Calculated properties

G0W0 with spin-orbit coupling predicts that Rb2LiTaO4 [I-4, tetragonal] has a theoretical E_gap of 6.78 eV.
DFT (PBE) predicts that CsLiMoO4 [F-43m] has a theoretical E_gap of 4.39 eV. In the lab, it shows an optical gap of 4.2 eV (single crystal, optical absorption edge).
r2SCAN meta-GGA gives SrBeSbH [P3m1] a theoretical E_gap of 1.74 eV.
r2SCAN+U+rVV10 gives ZnMnGe2O6 [C2/c] a theoretical E_gap of 1.42 eV.
HSE06 hybrid DFT predicts that AcOCl [P4/nmm, tetragonal] has a theoretical E_gap of 5.87 eV.
an optimally tuned hybrid with spin-orbit coupling predicts that LuBiTa2O8 [P2] has a theoretical E_gap of 4.30 eV.
HSEsol gives RbNaZnS2 [C2/c, monoclinic] a theoretical E_gap of 3.40 eV.
an optimally tuned hybrid with spin-orbit coupling predicts that CdGeN2 [Pca2_1, orthorhombic] has a theoretical E_gap of 2.28 eV.
r2SCAN meta-GGA predicts that Cs2LiLaH6 [Fm-3m, cubic] has a theoretical E_gap of 2.43 eV.
HSE06 hybrid DFT gives CuSi4P3 [Amm2, orthorhombic] a theoretical E_gap of 0.20 eV.
HSE06 hybrid DFT predicts that AlCl3 [C2/m] has a theoretical E_gap of 6.58 eV.
r2SCAN meta-GGA predicts that Lu2O2(CN2) [P-3m1] has a theoretical E_gap of 4.27 eV.
r2SCAN+rVV10 gives TlCuZrTe3 [Cmcm] a theoretical E_gap of 0.00 eV.
r2SCAN meta-GGA predicts that Li3MnSb2 [Ibam, orthorhombic] has a theoretical E_gap of 0.00 eV.
DFT (PBE) gives Ir2Si [Fm-3m, cubic] a theoretical E_gap of 0.00 eV.
HSE06 hybrid DFT gives CsSnN [F-43m, cubic] a theoretical E_gap of 1.35 eV.
r2SCAN meta-GGA gives MgRuGa2 [Fm-3m] (no spin) a theoretical E_gap of 0.00 eV.
r2SCAN+rVV10 predicts that NaLiAuSb [Pmmn, orthorhombic] has a theoretical E_gap of 0.14 eV.
HSE06 hybrid DFT predicts that CuZn2GaSe4 [Pmn21] has a theoretical E_gap of 1.88 eV.
r2SCANh predicts that CuCo2FeS4 [C2] has a theoretical E_gap of 1.32 eV.
r2SCAN meta-GGA gives Lu2Ni2Zn [Immm, orthorhombic] a theoretical E_gap of 0.00 eV.
HSE06 hybrid DFT gives K4Cr5O10 [R-3m] a theoretical E_gap of 0.00 eV.
DD-RSH-CAM with spin-orbit coupling gives Cs2Si2S5 [I-42m, tetragonal] a theoretical E_gap of 5.10 eV.
r2SCAN meta-GGA gives Sr2AgSi2O7 [P-421m] a theoretical E_gap of 0.68 eV.
PBE0 predicts that Cs2PbZnF6 [P4mm] has a theoretical E_gap of 4.90 eV.
r2SCAN meta-GGA gives SrZnAsF [P4/nmm, tetragonal] a theoretical E_gap of 1.07 eV.
HSE06 hybrid DFT predicts that CeAgPO [R-3m] has a theoretical E_gap of 1.06 eV.
r2SCAN+rVV10 gives AgBi2O2I3 [I4/mmm, tetragonal] a theoretical E_gap of 0.00 eV.
r2SCANh gives AgCdBS3 [C222_1, orthorhombic] a theoretical E_gap of 2.54 eV.
DFT (PBE) gives Zr3O [R-3c] a theoretical E_gap of 0.00 eV.
r2SCAN meta-GGA predicts that Na2CdPb [F-43m] has a theoretical E_gap of 0.00 eV.
HSE06 hybrid DFT gives BaZr(BO3)2 [P2_1/m, monoclinic] a theoretical E_gap of 5.10 eV.